Calculations on Ga3In2N4Sb in R3m, No. 160 with PET-MAD-S 1.6 (machine-learned potential) yield a cell volume per atom of 17 Å³/atom.
Calculations on CoGe2Al6 in P-62m with DFT-r2SCAN yield a cell volume per atom of 16 Å³/atom.
Calculations on Ru2Ni2CaBaGe4 in C222, No. 21 with DFT-HSE06 yield a cell volume per atom of 19 Å³/atom.
Calculations on Hf4O in Pm-3m, No. 221 with r²SCAN+rVV10 yield a cell volume per atom of 18 Å³/atom.
Calculations on zinc tin diphosphide in P-4m2, No. 115 with DFT-r2SCAN yield a cell volume per atom of 23 Å³/atom.
With DFT-PBEsol, we obtain for strontium hafnium oxide in R-3, No. 148 a cell volume per atom of 15 Å³/atom.
Calculations on Hf3SSe4Te in P3m1, No. 156 with r²SCAN+D3(BJ) yield a cell volume per atom of 26 Å³/atom.
With PET-OMAD-S (machine-learned potential), we obtain for ScYRb2Se4 in P2/m, No. 10 (uniaxial strain ε = -1.2% along [001]) a cell volume per atom of 28 Å³/atom.
With DFT-HSE06, we obtain for Mg4RhNi in I422 a cell volume per atom of 18 Å³/atom.
With DFT-r2SCAN, we obtain for Si2GeSn in Fmm2 (+1% uniaxial strain along [001]) a cell volume per atom of 26 Å³/atom.
Calculations on InHf2N in R-3m, No. 166 with DFT-HSE06 yield a cell volume per atom of 17 Å³/atom.
Calculations on AgLiCsCl2I in P21, No. 4 with PET-MAD-S 1.6 (machine-learned potential) yield a cell volume per atom of 33 Å³/atom.
In experiments on unstrained MgV2O6 (C2/m), the volume is 11.28 Å³/atom (diffraction). With DFT-HSE06, we obtain for magnesium metavanadate in C2/m, No. 12 ((010) in-plane biaxial strain of -1.6%) a cell volume per atom of 13 Å³/atom.
Calculations on BeAg2TiSe4 in I-4 with r²SCAN+rVV10 yield a cell volume per atom of 23 Å³/atom.
Calculations on Ge6S5Se in P-3m1 with DFT-HSE06 yield a cell volume per atom of 20 Å³/atom.
Calculations on CuW5 in Cmmm, No. 65 with DFT-r2SCAN yield a cell volume per atom of 15 Å³/atom.
Calculations on Sn2SrBa3S8 in C2, No. 5 with DFT-HSE06 yield a cell volume per atom of 30 Å³/atom.
Calculations on NbTaSc2O8 in P-1, No. 2 with vdW-DF3-opt1 yield a cell volume per atom of 12 Å³/atom.
Calculations on Pb2BaS3 in P-3m1, No. 164 with DFT (LDA) yield a cell volume per atom of 27 Å³/atom.
Calculations on Al2Ru in I4/mmm, No. 139 with DFT-PBEsol (remark: doubtful: it relaxed to a cell whose proportions differ from the given one's by over 8%) yield a cell volume per atom of 14 Å³/atom.
Experiment gives Y2Si2O7 (C2/m) a volume of 12.92 Å³/atom (280 K, diffraction). With SevenNet-l3i5 (machine-learned potential), we obtain for beta-YDS a cell volume per atom of 13 Å³/atom.
With DFT-PBEsol, we obtain for Zr2Co2Ag in Immm (-0.75% biaxial strain in the (001) plane) a cell volume per atom of 16 Å³/atom.
Calculations on Co3CdO4 in R3m, No. 160 with DFT-PBEsol (remark: not the ground state) yield a cell volume per atom of 12 Å³/atom.
As measured, TeO2 (P41212) has a volume of 14.66 Å³/atom (diffraction). With SCAN+rVV10, we obtain for tellurium(IV) oxide in P42/mbc, No. 135 a cell volume per atom of 16 Å³/atom.